## intermetallic MgPtCuGa (F-43m)
SG4 results
lowest ω_opt(Γ) (< 0 if imaginary): 97.83 cm⁻¹

## ScZnAlO4 (R3m)
GGA-PBEsol results
incompressibility: 186 GPa

## Mg3Y2Sc (P4/mmm)
WC results
volume: 25.3 Å^3/atom

## GeTiO4 (Cmmm), in the GeSiO4 lattice
HSE results
theoretical E_gap: 3.24 eV

## In2Al5P3As4 (R3m), -4.5% uniaxial strain along [0001]
GFN1-xTB (tight binding) results
volume: 22.3 Å^3/atom

## BaSrMo2O8 (Pm)
LDA results
remark: doubtful: it includes the strain energy of another functional's geometry
formation energy from the elements: -2.79 eV/atom

## intermetallic NbRu (Pmmn)
GGA-PBEsol results
DOS within ~0.2 eV of EF: 1.319 states/eV per atom
mean Fermi velocity ⟨vF⟩: 3.565 10⁵ m/s

## intermetallic Mg3Cu2In (P4/mmm)
r2SCAN+SOC results
DOS within ~0.2 eV of EF: 0.286 states/eV per atom

## Ba2OTe (P4/nmm), in the Sr2OTe lattice
CAM-B3LYP results
theoretical Eg^dir: 5.102 eV
experiment: unstrained Ba2OTe (P4/nmm): band gap = 2.93 eV (single crystal, optical absorption edge)

## intermetallic RhNi3Zn4 (P4/mmm)
r²SCAN results
DOS within ~0.2 eV of EF: 0.290 states/eV per atom
isotropic shear modulus μ (Hill approximation): 71.24 GPa
VRH Young's modulus: 188.4 GPa
elastic stiffness constant C11: 306.5 GPa
elastic stiffness constant C12: 68.99 GPa
elastic stiffness constant C13: 153.5 GPa

## intermetallic PtPdCoNi (Imma)
LDA results
theoretical E_gap: 0.00 eV

## KGaSi (potassium gallium silicide) (P-6m2)
r²SCAN results
volume: 27.0 Å^3/atom

## Ca4N2HI (R-3m)
HLE16 results
remark: doubtful
hole effective mass (harmonic mean over directions): 1.544 m₀

## HfThBr8 (hafnium thorium bromide) (I-4m2)
CAM-B3LYP+SOC results
elastic stiffness constant C33: 33.43 GPa
elastic stiffness constant C44: 2.82 GPa
Poisson's ratio from the Hill-averaged bulk and shear moduli: 0.345
longitudinal sound speed in the polycrystalline material: 2.898 km/s
isotropic aggregate VS: 1.411 km/s
Debye temperature from elastic constants: 150.0 K

## intermetallic ScTiMn4 (F-43m), (111) biaxial strain, ε = -3%
mBEEF results
remark: doubtful
net magnetization: 0.49 μB per atom

## Ba2AgAuO4 (barium silver gold oxide) (C2/m), shear strain of +1.12% between the [100] and [001] directions
HSE results
remark: without LO-TO splitting
maximum zone-center phonon frequency (no LO-TO splitting): 575 cm⁻¹